C14H10N2O4PtS4 (P-1): theory against experiment

Volume
- calculated, r2SCAN+rVV10: 11.24 Å³/atom
- measured: 11.67 Å³/atom (173 K, diffraction)